formula	space group	theory	volume [Å³ per atom]	experiment
lithium perrhenate	P-1	r²SCAN	14.4	volume 14.47 Å³/atom (diffraction)
Sc3Fe4Ge4	Immm	r²SCAN	15.9	-
Ca2Rh3Bi4	Fmmm	r²SCAN	24.5	-
TiNb2Cu	P4mm	r²SCAN	16.2	-
AlSnSe	R-3m	r2SCAN+rVV10	28.1	-
WMnB	Pmma	r²SCAN	10.6	-
Mg2CdBr6·12H2O	R-3	r2SCAN+rVV10	11.9	-
Nb3MnRh4	Pmma	r²SCAN	15.2	-
Sc3Pd2AuIn3	P-62m	r²SCAN	19.7	-
Y4Cu2ZnGa	R-3m	r²SCAN	21.9	-
Y4RuCu	C2/c	r²SCAN	25.5	-
C14H8F16I2N2	P-1	r2SCAN+rVV10	12.1	volume 12.67 Å³/atom (90 K, diffraction)
NaAu2PSe4	I222	r2SCAN+rVV10	25.1	-
Rb3AuSi4	Pmmn	r²SCAN	32.0	-
Sr5As2OSe	Cmc21	r2SCAN+rVV10	28.4	-
La12Co5Au	C2/m	r²SCAN	28.3	-
UPCl10	P-1	r2SCAN+rVV10	27.6	-
MnCo3	Pmmn	r²SCAN	11.6	-
Cs3Au2Br7	I4/mmm	r2SCAN+rVV10	33.9	-
AgIn5S8	C2	r2SCAN+rVV10	25.2	-
Ta2VMo	Fm-3m	r²SCAN	16.5	-
RbKCo2Br6	C2/c	r2SCAN+U+rVV10	33.7	-
Na3GaNp3S8	R-3m	r²SCAN	24.2	-
Mg5Rh2Zn5	C2/m	r²SCAN	16.7	-
BaNd2Mo4O16	C2/c	r²SCAN	14.5	volume 14.38 Å³/atom (diffraction)
Y4MgRu2Cu	R-3m	r²SCAN	21.2	-
Na2Tl	C222_1	r²SCAN	29.7	volume 30.14 Å³/atom (diffraction)
HfPtAuZn	F-43m	r²SCAN	16.9	-
FeF3·9H2O	R3	r2SCAN+U+rVV10	8.8	-
Nb2MnSi3	P63/mmc	r²SCAN	13.4	-
La3Pt5	C2/m	r²SCAN	22.7	-
ordered In0.5Ga0.5F2	C2/m	r²SCAN	14.5	-